Calculated properties

According to r²SCAN, MoTa₂N₅ [P321, no. 150] (remark: the magnetic order is undecided) has a magnetic moment of 0.1 Bohr magnetons per atom.
According to optB86b-vdW, SrB₂O₅H₂ [P2₁, no. 4] has a theoretical density of 3.62 g/cc and a formation energy with respect to competing phases of 47 meV per atom.
At the HSE06 level, germanium nitride [P2₁/m, no. 11] shows a theoretical E_g of 2.0 eV.
At the r²SCAN level, Co₂Cu₃Sr₂N₃ [Amm2, no. 38] shows a mean atomic volume of 14 Å³/atom.
According to r2SCAN+U, WTaO₅ [P2₁/c, no. 14] has a shear modulus of 76 GPa and a modulus of elasticity in tension of 192 GPa.
At the r2SCAN+U+rVV10 level, Sn₂Sb₂O₁₀C₂ [C2/m, no. 12] shows a mean atomic volume of 14 Å³/atom.
According to r2SCAN disordered spins, MoLaO₃ [Pnma, no. 62] (transition: Néel) has a Néel temperature in the mean-field approximation from disordered local moments of 659 K.
At the r²SCAN level, Ti₃MgO₄N₂ [P1, no. 1] shows a ΔH_f of -2.6 eV per atom.
In the lab, BP (F-43m) shows a volume of 11.68 Å³/atom (diffraction). At the r2SCANh level, zinc-blende boron phosphide [F-43m, no. 216] shows a mean atomic volume of 12 Å³/atom.
At the HSE06 level, sodium gallium hydride [I4₁/a, no. 88] shows a theoretical direct gap E_g^dir of 5.18 eV.
At the r²SCAN level, Cr₃PtCuTe₄ [P3m1, no. 156] (remark: the magnetic order is undecided) shows a site magnetic moment (max.) of 3.27 μ_B, a μ_0M_s of 0.21 T, a magnitude of the spin polarization at the Fermi level of 45 % and an energy gain of the FM state over the most stable alternative spin configuration of -379.7 meV per magnetic atom.
According to PBEsol+DMFT at 600 K with a fixed double counting, paramagnetic, Ni₂CoV₃Si₃ [Pnma, no. 62] has a band gap of the paramagnetic state from DMFT of 0.0 eV, a m*/m_band (DMFT) of 1.48, a Sommerfeld coefficient γ per formula unit from DMFT of 26.9 mJ/(mol K²), a largest unscreened (instantaneous) local moment along one axis within DMFT of 1.98 μ_B and a largest PM-state long-lived site magnetic moment along one axis calculated with DMFT of 0.50 μ_B.
According to r²SCAN, the (001) surface of Zr2Nb2C3 [C2/m] has an electron work function of 3.6 eV.
At the r²SCAN level, SnCa₄O₅ [Pmm2, no. 25] shows a mean atomic volume of 15 Å³/atom.
According to r2SCAN+rVV10, SbSiTe₄ [P6₃/mmc, no. 194] has a ΔH_f of 0.1 eV per atom.
Measurements on Cu2Te (hexagonal, P6/mmm) find a density of 7.41 g/cm³ (calculated (X-ray) density). Measurements on Cu2Te (phase not stated) find a cohesive energy of 3.18 eV per atom (heats of formation). At the r2SCAN+rVV10 level, copper(I) telluride [P2₁/c, no. 14] shows a theoretical density of 7.48 g/cc, a cohesive energy of 3.64 eV per atom and a total density of states (TDOS) at E_F of 0.146 per eV per atom.
At the HSE06 level, MgB₂C₂ [Pbcn, no. 60] shows a theoretical E_g of 1.7 eV.
According to r2SCAN+U, CuFeSc2O5 [P-6m2] has an energy gain of the FM state over the most stable alternative spin configuration of -234.7 meV per magnetic atom.
At the r2SCAN+rVV10 level, AlScBaTe₄ [I-4, no. 82] shows a magnetic moment of 0.0 Bohr magnetons per atom.
At the r2SCAN+rVV10 level, AgMoPO₄F₂ [P2₁/m, no. 11] shows a site magnetic moment (max.) of 1.06 μ_B, a μ_0M_s of 0.00 T and an energy gain of the FM state over the most stable alternative spin configuration of -45 meV per magnetic atom.
According to rev-vdW-DF2, BiSbCl₈ [Pnma, no. 62] has a theoretical E_g of 1.5 eV.
According to r2SCAN+U, TiTaO3 [P1] has a site magnetic moment (max.) of 0.60 μ_B and a μ_0M_s of 0.00 T.
According to r2SCAN+U, Sc₂Ni₂O₅ [P2₁/c, no. 14] has a theoretical direct gap E_g^dir of 3.37 eV.
At the r²SCAN level, the (310) surface plane of Rh₂Ac₅ [C2/c, no. 15] shows a surface energy σ of 0.7 J/m².